According to HSE06@PBE, a two-dimensional structure of HfZrS2Se2 in Cm (1 layer) has an electron affinity χ of 4.7 eV. At the DFT-LDA level, a two-dimensional structure of ordered W0.5Mo0.5Se2 in Pmma (3 layers) shows an electron affinity χ of 4.3 eV. At the GGA-PBE level, PtBiTe(001) surface in P213 (6.8 Å film) shows an electron affinity χ of 4.3 eV. At the GGA-PBEsol level, the (100) surface of SnSi3 in P2/m (11.4 Å film, hydrogen-capped) shows an electron affinity χ of 4.0 eV. At the GGA-PBEsol level, the (100) surface of GeSc2Te4 in I-4m2 (5.8 Å film) shows an electron affinity χ of 4.3 eV. According to r²SCAN, chalcopyrite copper indium ditelluride(110) surface (6.7 Å film) has an electron affinity χ of 4.3 eV. At the GGA-PBE level, a two-dimensional structure of Ga3Te2Se shows an electron affinity χ of 3.5 eV. According to GGA-PBE, a neutral Te_Se center in a sheet of BiSbSeTe2 (35-atom cell) (remark: doubtful) has an electron affinity χ of 4.5 eV. At the optB86b-vdW level, a sheet of InS in P63/mmc (1 layer) shows an electron affinity χ of 4.7 eV. At the r²SCAN level, orthorhombic strontium zirconium trioxide(100) surface in Pnma (11.6 Å film) shows an electron affinity χ of 2.0 eV. At the GGA-PBEsol level, hexagonal zinc monosulfide(10-10) surface (13.1 Å film) shows an electron affinity χ of 3.7 eV. Experiment gives ZnS (zincblende, F-43m) an electron affinity of 3.9 eV. At the DFT-LDA level, ordered In0.2Ga0.8As(11-20) surface in R3m (6.1 Å film) shows an electron affinity χ of 4.8 eV. According to GGA-PBEsol, the (11-20) surface of In2GaP3 in P3m1 (10.1 Å film) has an electron affinity χ of 4.2 eV. According to r²SCAN, the (100) surface of ZrO2 in P42/nmc (7.2 Å film) has an electron affinity χ of 2.3 eV. Measurements on ZrO2 (phase not stated) find an electron affinity of 2.5 eV. According to LAK, Al4GeO8(001) surface in C2/m (15.1 Å film) has an electron affinity χ of 4.0 eV. According to GGA-PBE, c-boron monoarsenide(110) surface (10.1 Å film) has an electron affinity χ of 4.8 eV. According to DFT-LDA, the (001) surface of Sc2InN3 in Immm (19.2 Å film) has an electron affinity χ of 3.7 eV. According to r²SCAN+rVV10, a two-dimensional structure of rhombohedral tungsten(IV) sulfide (2 layers) (remark: doubtful) has an electron affinity χ of 3.9 eV. According to GGA-PBEsol, ordered GaP0.5As0.5(11-20) surface in P3m1 (7.8 Å film) has an electron affinity χ of 3.9 eV. At the HSEsol level, the (11-20) surface of rubidium hexafluoroantimonate (RbSbF6) in R-3 (3.9 Å film) shows an electron affinity χ of 3.3 eV. At the GGA-PBE level, MgScGaO4(11-20) surface in R3m (8.2 Å film) shows an electron affinity χ of 2.7 eV. At the PBE+D3(BJ)-ATM level, the (110) surface of sylvite (muriate of potash) (11.3 Å film) shows an electron affinity χ of 1.4 eV. As measured, KCl (Fm-3m) has an electron affinity of 0.413 eV. At the DFT-LDA level, a sheet of CdCl2 in R-3m (1 layer) shows an electron affinity χ of 3.9 eV. According to RPBE, the (11-20) surface of In2PSb in R3m (6.6 Å film) has an electron affinity χ of 4.3 eV. According to DFT-LDA, a sheet of Sn2Ge2SSe3 in Pm (1 layer) (remark: doubtful) has an electron affinity χ of 4.2 eV. At the HSEsol level, rock-salt lead monotelluride(001) surface (16.1 Å film) shows an electron affinity χ of 3.8 eV. As measured, PbTe (Fm-3m) has an electron affinity of 4.6 eV (photoemission). According to GGA-PBE, the (100) surface of zirconium silicon selenide (ZrSiSe) in P4/nmm (7.2 Å film) has an electron affinity χ of 4.6 eV. At the HSE06@PBE level, SrCa2F6(100) surface in I4/mmm (7.8 Å film) shows an electron affinity χ of 0.9 eV. At the vdW-DF-C09 level, a two-dimensional structure of alpha-tin(II) oxide (4 layers) shows an electron affinity χ of 3.9 eV. Experiment gives SnO (P4/nmm) an electron affinity of 3.8 eV (printed film about 4 nm thick, UPS). According to MS2, the (100) surface of sodium tetraselenophosphate (Na3PSe4) in P-421c (11.1 Å film) has an electron affinity χ of 3.7 eV. At the GGA-PBE level, Ga2AlNP2(100) surface in Imm2 (3.6 Å film) shows an electron affinity χ of 4.1 eV. At the optB86b-vdW level, a sheet of SnBiInTe4 in R3m (2 layers) (remark: doubtful) shows an electron affinity χ of 4.7 eV.